Within r²SCAN, the (30-34) Ca<sub>5</sub>Si<sub>3</sub> surface in P6<sub>3</sub>/mcm is found to have a surface energy σ of 0.7 J/m2.
Within DFT (r²SCAN), Mn<sub>2</sub>ScSbO<sub>6</sub> in P1 (start: r²SCAN) is found to have an energy gap E<sub>g</sub> of the r²SCAN calculation used as input to G₀W₀ of 1.76 eV.
Within r²SCAN, the (100) TiFeGe<sub>2</sub> surface in Pbam is found to have a surface energy σ of 1.5 J/m2.
Within r²SCAN, KNb<sub>12</sub>C<sub>6</sub>O<sub>6</sub> in P-31m is found to have a formation energy per atom of -1.4 eV per atom.
MgHf3N4 in P63/mmc was studied in r²SCAN, where its shear modulus equals 167 GPa and its E equals 403 GPa.
Y<sub>2</sub>MgSiO<sub>6</sub> in P2<sub>1</sub>/c was studied in r²SCAN, where its mass density equals 5.24 g/cm³, its formation energy with respect to competing phases equals 66 meV/atom and its cohesion energy equals 6.61 eV per atom.
Within GGA-PBEsol, Li<sub>4</sub>MgPd<sub>4</sub>Cu in Cmmm is found to have a total magnetic moment per atom of 0.0 μB/atom.
Within r²SCAN, a neutral N vacancy in Be5TiN4 in Pnnm (N-rich) is found to have a defect formation enthalpy ΔH<sub>f</sub> of 4.9 eV.
Within r²SCAN, CsPt<sub>5</sub>Ga<sub>8</sub> in P-3m1 is found to have a total magnetic moment per atom of 0.0 μB/atom.
TbHSe in P-6m2 was studied in HSE (remark: 4f levels left out), where its calculated band gap E<sub>g</sub> equals 2.3 eV.
Within r²SCAN, Fe<sub>10</sub>Al<sub>6</sub>B in P-31m is found to have a mean atomic volume of 12 Å3/atom.
YHf<sub>4</sub>N<sub>6</sub> in Cmcm was studied in r²SCAN, where its incompressibility equals 228 GPa.
Within r²SCAN, ThCu<sub>4</sub>Zn in F-43m is found to have an incompressibility of 124 GPa.
A neutral S vacancy defect in Pd<sub>3</sub>S in Cmcm (S-rich growth conditions) was studied in r²SCAN, where its defect formation enthalpy ΔH<sub>f</sub> equals 3.1 eV.
Within a hybrid's calculation of manganese's light (HSE06 ΔSCF on r²SCAN+U's structure, scaled to measurement), SrLaMgTaO<sub>6</sub> in P2<sub>1</sub> is found to have a Mn²⁺ photoluminescence (PL) energy of 1.51 eV.
Within r²SCAN, with faces that a learned potential relaxed and DFT didn't, LiTiSi in P6<sub>3</sub>/mmc (face: (0 0 1)) is found to have a 5 nm particle formation energy from slabs optimized with a machine learning potential rather than DFT of -0.231 eV per atom.